* 19H-carborundum: PET-MAD-S 1.6+D3(BJ) (machine-learned potential) volume per atom 10.2 Å3/atom; vs expt.: volume 10.34 Å³/atom (diffraction)
* InGa4AlP6 (Cm, no. 8), under biaxial strain of +0.5% in the (100) plane: PBEsol maximum first-shell Ga–neighbour separation r_max 2.388 angstrom, strain perpendicular to the (100) plane -0.305 %
* BeCd3Se2Te2 (P3m1): PBE volume per atom 29.8 Å3/atom
* In2GaAlO6 (R3): PBEsol unit cell dimension a 5.232 angstrom, c-axis lattice parameter 13.75 angstrom, mass per unit volume 6.454 g/cc, mean nearest-neighbor separation 1.976 angstrom, shortest center-to-vertex distance in the Al coordination polyhedron 1.930 angstrom, maximum first-shell Al–neighbour separation r_max 1.967 angstrom
* LaRu3Pb2 (P6/mmm, no. 191), external pressure of 6 GPa: SevenNet-l3i5 (machine-learned potential) volume per atom 20.6 Å3/atom
* Ru5Pt3 (P-6m2, no. 187), under biaxial strain of +2.4% in the (0001) plane: PBEsol+SOC N(E) within ~0.2 eV of E_F 1.159 states/eV per atom
* RuCuAg (I4mm, no. 107), under biaxial strain of +1.5% in the (110) plane: PBE theoretical band gap 0.00 eV
* AuCuIn2O4 (C2/m): PBEsol unit cell dimension a 12.09 angstrom, lattice parameter b 3.316 angstrom, c-axis lattice parameter 5.715 angstrom, mass per unit volume 8.129 g/cc, mean nearest-neighbor separation 1.992 angstrom, lattice angle β of the conventional cell 98.82 °
* ordered Sc0.25In0.5Ga0.25N (P3m1, no. 156), under biaxial strain of -2.4% in the (0001) plane: HSE06 theoretical minimum vertical band gap 1.855 eV
* nickel diarsenide (C2/c, no. 15), uniaxial [001] strain of +2%: PBE volume per atom 18.2 Å3/atom; vs expt.: unstrained NiAs2 (Pnnm): volume 16.29 Å³/atom (diffraction)
* CsLiMoSe4 (F-43m): LDA+U (remark: without LO-TO splitting) highest Γ-point phonon frequency 393 cm^-1
* Ba3HfZr2O9 (Cmmm, no. 65), under biaxial strain of -0.5% in the (001) plane: PBE unit cell dimension a 5.944 angstrom, lattice parameter b 17.83 angstrom, c-axis lattice parameter 4.236 angstrom, mass per unit volume 6.782 g/cc, mean nearest-neighbor separation 2.274 angstrom, shortest center-to-vertex distance in the O coordination polyhedron 2.088 angstrom